Simulation summary

formula; space group; system; functional; remark; result; measured
trigonal Ba21OSe6S8F12; P-31m; -; r2SCAN meta-GGA; -; mean atomic volume 28 Å³/atom; -
monoclinic KCa4Hg2TlC16; C2/m; -; r2SCAN+rVV10; -; incompressibility 87 GPa; -
tetragonal GeS2; I-42d; -; r2SCAN meta-GGA; -; ΔHf -0.4 eV per atom; GeS2 (P21/c): formation enthalpy = -125 kJ/mol (at 298 K, by fluorine bomb calorimetry)
YPt6O8; Pm-3; slab: large; r2SCAN meta-GGA; −1.81 eV and −0.48 eV on other faces; adsorption energy E_ads of S at the r2SCAN level -2.25 eV; -
tetragonal ordered CdSe0.25S0.75; I-42m; Cl-for-S substitution; the study of a defect (r2SCAN, against HSE06's band edges); -; formation energy of the defect with the Fermi level at mid-gap, under growth conditions that favour it -0.31 eV; -
monoclinic B5C2N5(110) surface; Cm; -; r2SCAN meta-GGA; -; surface energy per unit area 1.1 J/m2; -
Bi23Cu8CmO48; C2; -; r2SCAN+U; -; "shear modulus of elasticity 29 GPa; Young's modulus (Y) 72 GPa"; -
monoclinic ordered W0.5Mo0.5O3; P21/c; Cu at an interstitial site; r2SCAN meta-GGA; -; "relaxation volume Ω_rel of an interstitial copper atom -15.8 Å^3; difference in total cell magnetic moment (with minus without one interstitial Cu atom) 0.00 μB"; -
Nb8O9N7; Pmm2; -; r2SCAN meta-GGA; -; "shear modulus of elasticity 58 GPa; Young's modulus (Y) 157 GPa"; -
orthorhombic Y2Bi4O8Te; Cmmm; -; r2SCAN+rVV10; -; mean atomic volume 19 Å³/atom; -
Sc2NiBi2; R3m; -; HSE06+D3; -; total magnetic moment per atom 0.0 μ_B/atom; -
rhombohedral HfSnN2; R-3m; -; HSE06 hybrid DFT; -; computed band-gap energy 0.1 eV; -
rhombohedral In(IO3)3; R-3; -; HSE06 hybrid DFT; -; computed band-gap energy 4.5 eV; -
orthorhombic BaY2Te4; Pnma; neutral Y vacancy, Y-rich growth conditions; r2SCAN+rVV10; -; formation enthalpy 6.7 eV; -
monoclinic U2V2O11; P21/c; -; DD-r2SCANH with spin-orbit coupling; -; computed band-gap energy 5.1 eV; -
orthorhombic Y2NiGe3; Fddd; -; r2SCAN meta-GGA; -; mean atomic volume 20 Å³/atom; -
tetragonal NbNi2Si2; I4/mmm; -; r2SCAN meta-GGA; -; ΔHf -0.6 eV per atom; -
orthorhombic Mg2In3As3Te2; Imm2; -; r2SCAN+rVV10; -; incompressibility 50 GPa; -
monoclinic Ag2HgGeS4; Pc; -; r2SCAN meta-GGA; -; "shallow-donor binding energy in the hydrogenic effective-mass approximation 11.9 meV; effective Bohr radius of a hydrogenic donor 47.3 Å; static dielectric constant for point-charge screening 12.8"; -
hexagonal Ti5Si3O(0001) surface; P63/mcm; -; r2SCAN meta-GGA; -; surface energy per unit area 2.1 J/m2; -
tetragonal Zr4TaC5; I4/m; -; r2SCAN meta-GGA; -; ΔHf -1.0 eV per atom; -
monoclinic CsScHf3N5(001) surface; P2/m; -; r2SCAN+rVV10; -; workfunction 2.4 eV; -
triclinic Cs2NiPt3Ge4; P1; -; r2SCAN meta-GGA; -; mean atomic volume 26 Å³/atom; -
rhombohedral TlBa3F9; R-3m; -; a learned potential, on a structure that the potential relaxed and DFT didn't; -; "volume of the MLFF-optimized structure without DFT optimization 17.17 Å³/atom; energy of formation ΔEf from a machine-learned interatomic potential at the geometry optimized with that potential rather than DFT -3.488 eV per atom; energy relative to competing phases from a machine-learning potential, on a geometry optimized with the potential but not with DFT 44 meV atom⁻¹"; -